DFT results

We ran PBEsol on FeCoP (space group Pnma) and found that its density ρ is 7.710 g/cm³, its average nearest-neighbor distance is 2.158 Å, its cell parameter a is 5.581 Å, its b is 3.484 Å, its lattice parameter c is 6.457 Å and its average bond length from Fe to its 13 closest atoms is 2.568 Å.

When monoclinic Hg₂Y₂Cs₂Se₃S₃ (space group Cm) is calculated with r²SCAN, the density ρ is 5.300 g/cm³, the average nearest-neighbor distance is 2.776 Å, the cell parameter a is 15.99 Å, the b is 4.190 Å, the lattice parameter c is 11.01 Å and the interaxial angle β in the conventional cell is 90.48 °.

Experimentally, Lu2Si2O7 (C2/m) has a density of 6.02 g/cm³ (type C (monoclinic), powder, 293 K, pycnometer) and a = 6.762, b = 8.835, c = 4.711 Å (293 K, X-ray diffraction, on the paper's own axes). We ran PBEsol on Lu2Si2O7 (space group C2/m) and found that its density ρ is 6.226 g/cm³, its average nearest-neighbor distance is 1.739 Å, its cell parameter a is 6.746 Å, its b is 8.836 Å, its lattice parameter c is 4.741 Å and its interaxial angle β in the conventional cell is 102.0 °.

When tetragonal GaBP₂ (space group P-4m2) is calculated with PBEsol, the density ρ is 3.810 g/cm³, the average nearest-neighbor distance is 2.106 Å, the average bond length from Ga to its 4 closest atoms is 2.293 Å and the average bond length from B to its 4 closest atoms is 2.043 Å.